First-principles data

## ordered ScTe0.5Se0.5 (P4/mmm)
DFT-LDA results
elastic stiffness constant C13: 20.89 GPa
elastic stiffness constant C33: 215.8 GPa
elastic stiffness constant C44: 18.15 GPa
ν (Hill average): 0.304
polycrystalline P-wave velocity: 4.877 km s⁻¹
transverse elastic wave velocity in the polycrystal: 2.587 km s⁻¹

## iridium tetrafluoride (IrF4) (Fdd2)
optPBE-vdW results
density of states within about 0.2 eV of the Fermi energy: 0.683 states/eV per atom
spin polarisation near the Fermi level: -93.54 %
max. atomic spin moment ms: 0.662 μ_B

## hexagonal PtSn
MACE-MPA-0 (machine-learned potential) results
formation energy per atom: -0.6 eV/atom
experiment: formation enthalpy = -117.2 kJ/mol (298 K, direct calorimetry)

## Sr2HfTiO6 (P4/mmm), under an applied pressure of 5 GPa
DFT-LDA results
average volume per atom: 12 Å³/atom